Simulation summary

| Formula | Space group | Case | Functional | Remark | Theoretical electronic band gap [eV] | lab value |
|---|---|---|---|---|---|---|
| Ba2BiNbO6 | I4/m | - | HSE06 | - | 3.32 | Ba2BiNbO6 (double perovskite, R-3): band gap = 2.8 eV (film, 300 K, UV-vis-NIR absorption) |
| C6H8N2O4S | P21/m | - | HSE06+D3 | - | 4.74 | - |
| Fe2S3N | Pm | - | PBEsol | - | 0.00 | - |
| ordered NbS0.5Se0.5Te | P3m1 | P3m1 ordered phase, 8% dissimilar pairs | PBEsol+DMFT | - | 0.00 | - |
| Ta4Pd3Au | Pm | (100) biaxial strain, ε_∥ = +1%, ε_⊥ = 0 | r2SCAN | - | 0.00 | - |
| KCdCrBr6 | P312 | +1% biaxial strain in the (0001) plane, other dimensions held | PBEsol+DMFT | - | 1.95 | - |
| Li3NbS2Se2 | Cc | Cc order with 67% unlike pairs | HSE06 | doubtful: a label or description may not fit the structure that was computed | 3.41 | - |
| Pb4STe3 | P4/mmm | - | LDA | doubtful: the gap is so narrow that the bands may be crossed or inverted | 0.12 | - |
| ordered Ba0.5Sr0.5Co2P4 | P4/mmm | +3% (001) biaxial strain | PBEsol+DMFT | - | 0.00 | - |
| Cu2HgZrS2Te2 | C2 | -1.5% uniaxial strain along [001] | PBEsol | - | 0.29 | - |
| ordered CdCuP0.5As0.5 | P-6m2 | at the lattice parameters of Ca2Cu2PAs | HSE06 | - | 0.00 | - |
| Cd3Be3S2Se4 | P3m1 | - | M11 | - | 6.67 | - |